Sr2ZrMoO6 (space group P21/c) by r²SCAN+U -> volume 13 Å³/atom
Cs2AgPuCl6 (space group Fm-3m) by r²SCAN+U -> volume 32 Å³/atom
K3Au3Bi2 (space group R-3m) by r²SCAN+rVV10 -> volume 30 Å³/atom
ZrRuPdAl (space group F-43m) by r2SCAN -> volume 16 Å³/atom
NiRu2Al3 (space group Cmmm) by r2SCAN -> volume 13 Å³/atom
Mg8IrAg2 (space group C2/m) by r2SCAN -> volume 19 Å³/atom
K3NaPu2O9 (space group P-3m1) by r²SCAN+U -> volume 15 Å³/atom
MgRhGe (space group I4/mmm) by r2SCAN -> volume 17 Å³/atom
Li3Y3TiS8 (space group R-3m) by r2SCAN -> volume 21 Å³/atom
NaIrCl4 (space group C2/m) by r²SCAN+rVV10 -> volume 22 Å³/atom
AlI3 (space group P21/c) by r²SCAN+rVV10 -> volume 41 Å³/atom [experiment: volume 41.17 Å³/atom (diffraction)]
C5H5AgN2O4 (space group C2/c) by r²SCAN+rVV10 -> volume 10 Å³/atom [experiment: volume 10.71 Å³/atom (296 K, diffraction)]
CsRb2PbBr5 (space group Immm) by r²SCAN+rVV10 -> volume 42 Å³/atom
C26H30N12O8 (space group P-1) by r²SCAN+rVV10 -> volume 9 Å³/atom
Rb2KAgF6 (space group I4/m) by r2SCAN -> volume 18 Å³/atom
NaCeIn2Br6 (space group R3) by r²SCAN+U -> volume 36 Å³/atom
Cs2NiCrS4 (space group Fddd) by r²SCAN+rVV10 -> volume 27 Å³/atom
Ba8Hf3Sb4O24 (space group I4/mmm) by r2SCAN -> volume 15 Å³/atom
Cu3Mn(PO4)4 (space group Pm) by r²SCAN+U -> volume 13 Å³/atom
Au5In3 (space group Cmmm) by r2SCAN -> volume 19 Å³/atom
Na3Ni2HfO6 (space group C2/m) by r²SCAN+U -> volume 11 Å³/atom
CuSbF7 (space group Imma) by r²SCAN+U -> volume 16 Å³/atom
CoPd12Pt3 (space group P4/mmm) by r2SCAN -> volume 15 Å³/atom
low-temperature argyrodite Ag8SnSe6 by r2SCAN -> volume 23 Å³/atom [experiment: volume 22.80 Å³/atom (diffraction)]